Simulation summary

1. GaS [R$\bar{3}$m]: GW (G0W0 from PBE) theoretical min. direct gap 2.593 eV [experimental value: GaS (3-layer polytype, R-3m): band gap = 2.55 eV (film, room-temperature photoluminescence)]
2. SnCdSe$_2$, 2D sheet, cell parameters taken from SnHgSe$_2$: HSE06@PBE theoretical min. direct gap 2.589 eV
3. CdZrCSe [P3m1], uniaxial [0001] strain of -1%: PBE+D2 theoretical min. direct gap 1.126 eV
4. ordered Ga$_{0.5}$Al$_{0.5}$N [P$\bar{6}$m2]: GGA-PBE theoretical min. direct gap 1.701 eV
5. Pb$_2$SnTiO$_6$ [Pmm2], +1.6% (001) biaxial strain: GGA-PBE theoretical min. direct gap 1.772 eV
6. KLaHfPbO$_6$ [F$\bar{4}$3m]: HSE06@PBE (remark: doubtful) theoretical min. direct gap 5.180 eV
7. ordered Rb$_{0.5}$Na$_{0.5}$HO [Pm], uniaxial [001] strain of -3%: GGA-PBEsol theoretical min. direct gap 2.594 eV
8. TiSi$_3$O$_8$ [P2/m]: r²SCAN0 theoretical min. direct gap 3.869 eV